Calculated properties

Q: What does HSE give for rubidium tellurate in No. 139?
A: The lattice constant a is 3.986 Å, the lattice constant c is 14.28 Å, the density is 5.308 g/cm³ and the mean distance to the nearest neighbour is 2.174 Å.

Task: estimate the r²SCAN result for CsRb4F5 in C2/m.
Answer: lattice constant a 13.39 Å, lattice constant b 4.039 Å, lattice constant c 9.899 Å, density 4.059 g/cm³, mean distance to the nearest neighbour 2.804 Å and β of the conventional cell 119.5 °

Task: estimate the r²SCAN result for CaCuNiP2 in No. 119.
Answer: lattice constant a 3.927 Å, lattice constant c 9.484 Å, density 5.092 g/cm³ and mean distance to the nearest neighbour 2.440 Å

Task: estimate the r²SCAN result for calcium metavanadate in No. 12.
Answer: lattice constant a 10.12 Å, lattice constant b 3.642 Å, lattice constant c 7.141 Å, density 3.090 g/cm³, mean distance to the nearest neighbour 1.781 Å and β of the conventional cell 103.6 °
Measurements on CaV2O6 (C2/m) find a = 10.063, b = 3.674, c = 7.04 Å (powder, synchrotron X-ray diffraction, on the paper's own axes).

Task: estimate the r²SCAN result for FrAtBrCl in No. 160.
Answer: lattice constant a 6.617 Å, lattice constant c 13.03 Å, density 5.532 g/cm³, mean distance to the nearest neighbour 2.957 Å and mean distance from At to its 2 nearest neighbours 2.711 Å

Q: What does r2SCAN+rVV10 give for MoN2F4 in P-1 (-1.6% uniaxial strain along [100])?
A: The lattice constant a is 3.211 Å, the lattice constant b is 4.517 Å, the lattice constant c is 7.580 Å, the density is 3.046 g/cm³, the mean distance to the nearest neighbour is 1.684 Å and the shortest distance from F to its first shell of neighbours is 1.874 Å.

Task: estimate the r²SCAN result for MgAg2Al2 in No. 12 ((001)-plane biaxial strain: +1.2%).
Answer: lattice constant a 13.41 Å, lattice constant b 4.508 Å, lattice constant c 3.001 Å, density 5.562 g/cm³, mean distance to the nearest neighbour 2.738 Å and shortest distance from Ag to its first shell of neighbours 2.674 Å

Task: estimate the GGA-PBEsol result for rhombohedral germanium monotelluride.
Answer: lattice constant a 4.162 Å, lattice constant c 10.49 Å, density 6.341 g/cm³, mean distance to the nearest neighbour 2.826 Å and mean distance from Ge to its 6 nearest neighbours 2.979 Å
Experiment gives it a = 4.156, c = 10.663 Å (rhombohedral) and a density of 6.14 g/cm³.

Q: What does r²SCAN give for B4CO4 in I-4 (at 5 GPa)?
A: The lattice constant a is 5.675 Å, the lattice constant c is 3.670 Å, the density is 3.351 g/cm³, the mean distance to the nearest neighbour is 1.498 Å, the shortest distance from B to its first shell of neighbours is 1.491 Å and the longest distance from B to its first shell of neighbours is 1.554 Å.

Task: estimate the r²SCAN result for Hf2Nb2CN2 in No. 44.
Answer: lattice constant a 4.445 Å, lattice constant b 4.523 Å, lattice constant c 8.952 Å, density 10.76 g/cm³ and mean distance to the nearest neighbour 2.188 Å

Task: estimate the r²SCAN result for B7N5P2 in No. 119 (pressure: 20 GPa).
Answer: lattice constant a 2.692 Å, lattice constant c 26.86 Å, density 3.545 g/cm³, mean distance to the nearest neighbour 1.624 Å, shortest distance from N to its first shell of neighbours 1.588 Å and longest distance from N to its first shell of neighbours 1.594 Å

Q: What does r²SCAN give for Ba2N2F in No. 15 ((001)-plane biaxial strain: +1%)?
A: The lattice constant a is 14.05 Å, the lattice constant b is 4.222 Å, the lattice constant c is 6.996 Å, the density is 5.318 g/cm³, the mean distance to the nearest neighbour is 2.091 Å and the shortest distance from N to its first shell of neighbours is 1.284 Å.

Task: estimate the r²SCAN result for NaLuRuH6 in No. 216.
Answer: lattice constant a 6.884 Å, density 6.211 g/cm³ and mean distance to the nearest neighbour 1.857 Å

Q: What does HSE give for Cs2YbCl4 in No. 139 (remark: doubtful)?
A: The lattice constant a is 5.463 Å, the mean distance to the nearest neighbour is 2.945 Å, the shortest distance from Cl to its first shell of neighbours is 2.732 Å and the longest distance from Cl to its first shell of neighbours is 2.761 Å.

Task: estimate the r²SCAN result for Cu2Al2S3Te in No. 5 ((100)-plane biaxial strain: +2.25%).
Answer: lattice constant a 11.87 Å, lattice constant b 5.600 Å, lattice constant c 5.610 Å, density 4.055 g/cm³, mean distance to the nearest neighbour 2.332 Å and shortest distance from S to its first shell of neighbours 2.283 Å

Task: estimate the r²SCAN result for InGa3P2Sb2 in No. 6.
Answer: lattice constant a 6.808 Å, lattice constant b 4.134 Å, lattice constant c 7.287 Å, density 5.097 g/cm³, mean distance to the nearest neighbour 2.480 Å and β of the conventional cell 90.34 °